First-principles data

6H-perovskite Ba$_3$O$_9$Sb$_2$Zn by HSE -> calculated bandgap 4.21 eV
cubic perovskite barium metastannate by vdW-DF3-opt2 -> compressional wave velocity v$_p$ 6.21 km s⁻¹, speed of sound (shear) 3.68 km s⁻¹, Θ$_D$ 501 K [experiment: longitudinal speed of sound = 6.373 km/s (polycrystal, 95% dense, ultrasonic pulse-echo), transverse speed of sound = 3814 m/s (cubic, ceramic, about 95% dense, ultrasonic pulse-echo), Debye temperature = 497 K (single crystal, calorimetric, flux-grown, undoped)]
BFe$_2$O$_{12}$P$_3$ (P6$_3$/m) by HSE -> a-axis lattice constant 8.087 angstrom, length of lattice vector c 7.441 angstrom [experiment: a = 8.031, c = 7.409 Å (293 K, diffraction)]
cerussite (PbCO3) (Pnma) by B3LYP -> volume 14.2 A^3/atom [experiment: volume = 13.50 Å³/atom (diffraction)]
alpha-InCl (P213) by vdW-DF2 -> enthalpy of formation -1.22 eV atom⁻¹ [experiment: formation enthalpy = -186.2 kJ/mol, or -0.9649 eV/atom (298.15 K)]
wolframite nickel tungsten oxide by BLYP -> a-axis lattice constant 4.667 angstrom, cell parameter along the b axis 5.785 angstrom, length of lattice vector c 5.008 angstrom, beta 90.18 ° [experiment: a = 4.599, c = 4.907 Å (monoclinic wolframite, diffraction, on the paper's own axes)]
langbeinite dithallium dicadmium sulfate by RPBE -> enthalpy of formation -1.20 eV atom⁻¹
D022 titanium trialuminide by r2SCAN+D4 -> enthalpy of formation -0.43 eV atom⁻¹ [experiment: formation enthalpy = -146.44 kJ/mol, or -0.37944 eV/atom (298 K)]
Si$_3$Y$_5$ (P6$_3$/mcm) by revPBE -> enthalpy of formation -0.72 eV atom⁻¹
sanmartinite (zinc tungsten oxide) by r²SCAN -> a-axis lattice constant 4.675 angstrom, cell parameter along the b axis 5.725 angstrom, length of lattice vector c 4.912 angstrom, beta 90.57 ° [experiment: a = 4.684, b = 5.71, c = 4.922 Å (monoclinic wolframite, powder, diffraction, on the paper's own axes)]
gamma-tungstia by r²SCAN -> volume 13.4 A^3/atom [experiment: volume = 13.24 Å³/atom (diffraction)]
orthorhombic ZnSb (Pbca) by r2SCAN+rVV10 -> volume 24.1 A^3/atom [experiment: volume = 24.41 Å³/atom (diffraction)]
rhombohedral dibismuth triselenide (R-3m) by GGA-PBEsol -> volume 28.3 A^3/atom [experiment: volume = 28.38 Å³/atom (diffraction)]
NaLuS2 (R-3m) by HSE -> calculated direct band gap 4.38 eV
Bi$_2$O$_5$Sr$_2$ (Pnma) by GGA-PBEsol -> a-axis lattice constant 14.269 angstrom, cell parameter along the b axis 6.148 angstrom [experiment: a = 14.307 Å (powder XRD, on the paper's own axes)]
B1 barium monoselenide by PET-OMat, harmonic, on a structure that the potential relaxed and DFT didn't (remark: without LO-TO splitting) -> highest optical phonon frequency at Γ 99 cm-1 [experiment: highest zone-centre phonon = 100 cm⁻¹ (infrared reflection TO mode)]
Pd$_3$Si (Pnma) by revPBE -> volume 15.1 A^3/atom
wurtzite-derived N$_3$PZn$_2$ by PBE0 -> calculated bandgap 4.89 eV [experiment: band gap = 3.7 eV (powder, diffuse reflectance)]
fluorite-type strontium difluoride by GGA-PBEsol -> enthalpy of formation -3.96 eV atom⁻¹ [experiment: formation enthalpy = -1218 kJ/mol (298 K)]
ytterbium (Yb) (Fm-3m) by BEEF-vdW -> volume 36.8 A^3/atom [experiment: Yb (P63/mmc): volume = 41.63 Å³/atom (diffraction)]
FeSi-type manganese silicide by revTPSS -> volume 11.2 A^3/atom [experiment: volume = 11.82 Å³/atom (diffraction)]
kagome-staircase nickel orthovanadate by r2SCAN0 -> Ni spin moment 1.74 μ_B [experiment: ordered moment = 2.28 μB (single crystal, for Ni, 0.1 K, single-crystal neutron diffraction)]
Na5Al3F14 (P4/mnc) by PET-OMat (a learned potential that was trained on PBE), at its own relaxed structure and not DFT's -> volume 12.2 A^3/atom [experiment: volume = 11.63 Å³/atom (diffraction)]
YAB (yttrium aluminium borate) (R32) by r2SCAN+D4, Reuss's bound, as under hydrostatic pressure -> compression modulus 199 GPa